Computed values

Formula  Symmetry  System  Method  Remark  Result  lab value
Cs₂TlBiCl₆  Fm3̄m, cubic  -  DFT-PBE  -  average volume per atom 38.8 Å3/atom  -
tantala (Ta₂O₅)  Cmmm, orthorhombic  +3% uniaxial strain along [001], other dimensions held  HSE06@PBE  -  calculated minimum direct band gap 4.249 eV  unstrained Ta2O5 (Amm2): band gap 4.0 eV (powder, diffuse reflectance)
ScBiSb2S6  -  sheet  GLLB-SC  -  calculated minimum direct band gap 2.518 eV  -
Ni₆GaBi  Pmm2, orthorhombic  +4.5% biaxial strain in the (010) plane  DFT-PBE  -  average volume per atom 13.4 Å3/atom  -
WTi₃Si₂Ta₂  Pm, monoclinic  -  WC  -  mean density of states in a window of roughly ±0.2 eV centred on EF 1.219 states/eV per atom  -
Be₃Cd₂Zn₂Te₇  R3m, rhombohedral  -  DFT-PBEsol  -  calculated energy gap 1.28 eV  -
AgInFe₂Te₄  I4̄2m, tetragonal  -0.75% biaxial strain in the (001) plane  MACE-MPA-0 (machine-learned potential)  doubtful: the cell may not be fully relaxed  strain energy Es 0.477 meV per atom  -
Ba₃SnTi₂O₉  Amm2, orthorhombic  -  DFT-PBEsol  -  average volume per atom 13.2 Å3/atom  -
BiTeI  -  sheet, -0.75% biaxial strain in its plane  DFT-r2SCAN  doubtful  electron affinity χ 3.91 eV  -
SnSi5  P3m1  -  DFT-PBEsol  -  incompressibility 79 GPa  -
neodymium orthoferrite (NdFeO₃)  Pm3̄m, cubic  at 10 GPa  DFT-PBEsol  not the ground state  average volume per atom 10.2 Å3/atom  NdFeO3 (Pnma) at ambient pressure: volume 11.82 Å³/atom (293 K, diffraction)
LaPt₂Si  R3̄m, rhombohedral  -  DFT-PBE  -  average volume per atom 20.7 Å3/atom  -
tin diselenide (SnSe₂)  -  2D sheet, on the lattice of SnS2  DFT-PBEsol  -  electron affinity χ 4.99 eV  -
Au₂CuIn₃  P3̄m1, trigonal  -  DFT-PBEsol  doubtful: it includes the strain energy of another functional's geometry  formation energy -0.14 eV atom⁻¹  -
brookite titanium dioxide  -  -4.5% biaxial strain in the (001) plane  HSEsol  -  calculated energy gap 3.69 eV  unstrained TiO2 (brookite, Pbca): band gap 3.0 eV
La₂Mn₃AuSi₄  P4̄m2, tetragonal  +0.5% biaxial strain in the (001) plane  DFT (LDA)  -  average volume per atom 16.8 Å3/atom  -